{"formula": "Ca4AuMnO6", "sg": "#63", "xc": "PBE+U", "ΔEf [eV per atom]": -2.5}
{"formula": "bronze-phase titanium dioxide", "xc": "DFT-PBEsol", "volume per atom [A^3/atom]": 12, "measured": "TiO2 (P42/mnm): volume = 10.39 Å³/atom (300 K, diffraction)"}
{"formula": "cubic Mn3Ga", "sg": "Fm-3m", "case": "+3% uniaxial strain along [110]", "xc": "MACE-MPA-0 (machine-learned potential)", "E_strained − E_unstrained [meV/atom]": 5.313, "applied uniaxial stress (σ > 0 for tension) [GPa]": 4.846}
{"formula": "BaCu2O2", "sg": "#141", "case": "-4.5% biaxial (100) strain at constant perpendicular cell length", "xc": "DFT-r2SCAN", "computed min. direct gap [eV]": 1.305}
{"formula": "PdAu", "sg": "#74", "xc": "MACE-MPA-0 (machine-learned potential)", "relative energy vs. R-3m ordering [meV/atom]": -9.917}
{"formula": "ordered Si0.5Ge0.5", "sg": "#44", "xc": "DFT-PBEsol", "directionally averaged hole effective mass (harmonic mean) [m_0]": 0.149}
{"formula": "NiAl2", "sg": "#164", "case": "uniaxial strain ∥ [0001]: -0.8%", "xc": "PET-MAD-S 1.6 (machine-learned potential)", "lowest Γ-point phonon frequency excluding acoustic modes (imaginary reported as negative) [1/cm]": 191.8}
{"formula": "ordered In0.5Ga0.5P0.5As0.5", "sg": "#24", "case": "uniaxial strain ∥ [010]: -1%", "xc": "DFT-PBEsol", "electron band mass [m_0]": 0.03}
{"formula": "cubic perovskite lanthanum aluminate", "case": "-0.8% isotropic strain within the (001) plane", "xc": "PBEsol+D3(BJ)", "computed min. direct gap [eV]": 3.443, "measured": "unstrained LaAlO3 (R-3c): band gap = 5.6 eV (single crystal, optical measurement)"}
{"formula": "WCr3O12", "sg": "#6", "case": "-1.5% isotropic strain within the (001) plane", "xc": "rVV10", "E_strained − E_unstrained [meV/atom]": 1.270, "mean in-plane normal stress in the tension-positive convention [GPa]": -1.103}
{"formula": "aluminum nitride", "case": "uniaxial strain ∥ [0001]: +1.6%", "xc": "DFT (LDA)", "volume per atom [A^3/atom]": 10, "measured": "unstrained AlN (P63mc): volume = 10.43 Å³/atom (diffraction)"}
{"formula": "Ga2Al2PAs3", "sg": "Cm", "xc": "DFT-PBEsol", "computed min. direct gap [eV]": 0.993}
{"formula": "AgAl5S8", "sg": "#216", "xc": "PET-OMat-S+D3(BJ) (machine-learned potential)", "ΔEf [eV per atom]": -1.1}
{"formula": "TiTa4NbC6", "sg": "#8", "case": "uniaxial strain ∥ [010]: -1.5%", "xc": "DFT-PBE", "computed band gap [eV]": 0.0}
{"formula": "SrZn2Sb2", "sg": "#164", "case": "+3% uniaxial deformation along [11-20], cell otherwise fixed", "xc": "DFT-r2SCAN", "E_strained − E_unstrained [meV/atom]": 6.345, "applied uniaxial stress (σ > 0 for tension) [GPa]": 2.625}
{"formula": "TaSiC2", "sg": "P3m1", "xc": "WC", "DOS near EF (about ±0.4 eV) [states/eV per atom]": 0.284}